Simulation summary

SOGGA11 run on Pd2GeSb (space group Pmc21), on the lattice of Rh2GeSb finished: density of states within about 0.2 eV of the Fermi level = 0.456 states/eV per atom
LDA run on EuGe2-type BaSi2, under an applied pressure of 4 GPa finished: mean Fermi velocity = 5.861 10⁵ m/s
SCAN run on HfTiNi4 (space group F-43m) finished: density of states within about 0.4 eV of the Fermi level = 0.984 states/eV per atom
r2SCAN run on anticotunnite Li2O, [010] axis strained uniaxially by -0.5% finished: volume = 7.5 Å³/atom; vs expt.: unstrained Li2O (Fm-3m): volume 8.22 Å³/atom (diffraction)
rVV10 run on trigonal TiZrHfS6 (space group P3m1, trigonal), [11-20] axis strained uniaxially by -0.75% finished: computed smallest direct gap = 0.404 eV
HSE12s run on tetragonal RuCs2ClBr5 (space group I4mm, tetragonal) (remark: doubtful) finished: computed band gap = 2.03 eV
r2SCAN run on Hf2NbTiN2 (space group Amm2) finished: density of states within about 0.2 eV of the Fermi level = 0.405 states/eV per atom, Drude plasma energy (mean over directions) = 3.785 eV, resistivity times mean free path, ρλ (mean over directions) = 15.48 10⁻¹⁶ Ω m²
HSE06 run on cubic Sr4SeS3 (space group Pm-3m, cubic) (remark: doubtful: it includes the strain energy of another functional's geometry) finished: energy of mixing from SrS and SrSe in the Fm-3m structure = 11.14 meV/atom
PBEsol run on hexagonal Sn2Cu2Co (space group P-6m2, hexagonal) finished: volume = 15.8 Å³/atom
OFR2 run on PbCd2S2Se (space group Cmc21) finished: mean electron effective mass = 0.68 m_e
MS1 run on orthorhombic ZnBa2P2 (space group Ibam, orthorhombic) finished: volume = 28.9 Å³/atom
HSE06 run on Sr4MgTe5 (space group R-3m), on the lattice of Ca4MgTe5 finished: computed band gap = 2.01 eV
r2SCAN+rVV10 run on orthorhombic In2Ir3CoZr2 (space group C222, orthorhombic) finished: volume = 16.5 Å³/atom
PBEsol run on cubic TaKO3 (space group Pm-3m, cubic), strained +3.6% in shear between [001] and [110] (remark: doubtful: two programs disagree under PBEsol) finished: lowest optical phonon at the zone centre (negative if imaginary) = 29.47 cm⁻¹
r2SCAN+rVV10 run on cubic InCuAuHf (space group F-43m, cubic) finished: formation energy = -0.32 eV/atom
PBEsol run on CsP3 (space group I4/mcm) (remark: doubtful) finished: static dielectric constant = 7.5